Computed values

According to DFT (LDA), PbFCl (F-43m, No. 216) (remark: without LO-TO splitting) has a maximum zone-center phonon frequency (no LO-TO splitting) of 211 1/cm.

At the DFT-PBE level, ZrTiSi2 (Pmm2) (remark: without LO-TO splitting) shows a maximum zone-center phonon frequency (no LO-TO splitting) of 367 1/cm.

At the DFT-PBEsol level, B2 TiRu (Pm-3m, No. 221) (remark: without LO-TO splitting) shows a maximum zone-center phonon frequency (no LO-TO splitting) of 231 1/cm.

According to PET-OMat-S (machine-learned potential), a 2D form of zirconium(IV) selenide (ZrSe2) (remark: without LO-TO splitting) has a maximum zone-center phonon frequency (no LO-TO splitting) of 249 1/cm.

At the CHGNet 0.3.0 (machine-learned potential) level, Ca2ScVO6 (P21/c) (remark: without LO-TO splitting) shows a maximum zone-center phonon frequency (no LO-TO splitting) of 753 1/cm.

At the BLYP level, InSb (P63mc) (on the lattice of GaSb) (remark: without LO-TO splitting) shows a maximum zone-center phonon frequency (no LO-TO splitting) of 199 1/cm. Experimentally, unstrained InSb (F-43m) has a highest zone-centre phonon of 179.5 cm⁻¹ (300 K, THz-TDS and far-FTIR reflectivity).

At the GFN1-xTB (tight binding) level, Pb2SeTe (R-3m) (at 0.5 GPa) (remark: without LO-TO splitting) shows a maximum zone-center phonon frequency (no LO-TO splitting) of 169 1/cm.

According to DFT-PBE, NiAs-type manganese monoselenide (+1% uniaxial strain along [1-100]) (remark: without LO-TO splitting) has a maximum zone-center phonon frequency (no LO-TO splitting) of 194 1/cm.

At the GFN1-xTB (tight binding) level, ordered Si0.5Ge0.5 (P-6m2, No. 187) (+1.6% uniaxial strain along [11-20], other dimensions held) (remark: without LO-TO splitting) shows a maximum zone-center phonon frequency (no LO-TO splitting) of 421 1/cm. In experiments on Si0.5Ge0.5 (diamond-type random alloy, Fd-3m), the highest zone-centre phonon is 490 cm⁻¹ (film, 300 K, Raman scattering).

According to DFT-PBEsol, lithium orthoantimonate (Li3SbO4) (I4/mmm, No. 139) (+2.4% biaxial strain in the (001) plane) (remark: without LO-TO splitting) has a maximum zone-center phonon frequency (no LO-TO splitting) of 712 1/cm.

According to DFT-PBEsol, wurtzite indium mononitride (remark: without LO-TO splitting) has a maximum zone-center phonon frequency (no LO-TO splitting) of 560 1/cm. In experiments on InN (F-43m), the highest zone-centre phonon is 457 cm⁻¹ (film, Raman scattering).

According to MACE-MPA-0 (machine-learned potential), sodium metathioantimonite (NaSbS2) (R-3m, No. 166) (remark: without LO-TO splitting) has a maximum zone-center phonon frequency (no LO-TO splitting) of 235 1/cm.

At the MACE-MPA-0 (machine-learned potential) level, CuZn4 (C2/m) (remark: without LO-TO splitting) shows a maximum zone-center phonon frequency (no LO-TO splitting) of 182 1/cm.

At the PET-OMAD-S (machine-learned potential) level, ZnPbSe2 (R-3m) (remark: without LO-TO splitting) shows a maximum zone-center phonon frequency (no LO-TO splitting) of 160 1/cm.

According to PET-OMat-S (machine-learned potential), PtAgCuTa (Pmmm, No. 47) (remark: without LO-TO splitting) has a maximum zone-center phonon frequency (no LO-TO splitting) of 181 1/cm.

At the DFT-PBEsol level, rock-salt YSe (Fm-3m) (-2% biaxial strain in the (001) plane) (remark: without LO-TO splitting) shows a maximum zone-center phonon frequency (no LO-TO splitting) of 240 1/cm.

At the rigid-ion Morse (force field) level, titanium orthosilicate (TiSiO4) (I-4, No. 82) (remark: without LO-TO splitting) shows a maximum zone-center phonon frequency (no LO-TO splitting) of 1057 1/cm.

According to PET-MAD-S 1.6 (machine-learned potential), LaYNi2S6 (P4/mmm, No. 123) (remark: without LO-TO splitting) has a maximum zone-center phonon frequency (no LO-TO splitting) of 431 1/cm.

At the DFT-PBE level, anti-NiAs-type niobium(III) nitride (-0.5% biaxial strain in the (0001) plane) (remark: without LO-TO splitting) shows a maximum zone-center phonon frequency (no LO-TO splitting) of 638 1/cm.

At the DFT-PBEsol level, NaMgAs (P4/nmm, No. 129) (at 0.5 GPa) (remark: without LO-TO splitting) shows a maximum zone-center phonon frequency (no LO-TO splitting) of 314 1/cm.

At the PET-OMat-S (machine-learned potential) level, GeVCSn (P-4m2) (remark: without LO-TO splitting) shows a maximum zone-center phonon frequency (no LO-TO splitting) of 602 1/cm.

According to GFN1-xTB (tight binding), PbSi7C8 (P3m1) (remark: without LO-TO splitting) has a maximum zone-center phonon frequency (no LO-TO splitting) of 876 1/cm.

At the SevenNet-0 (machine-learned potential) level, Ca2TiRuO6 (I4/m, No. 87) (remark: without LO-TO splitting) shows a maximum zone-center phonon frequency (no LO-TO splitting) of 739 1/cm.

According to MACE-MPA-0 (machine-learned potential), In2GeSiO7 (Cm, No. 8) (+0.75% biaxial strain in the (100) plane) (remark: without LO-TO splitting) has a maximum zone-center phonon frequency (no LO-TO splitting) of 1006 1/cm.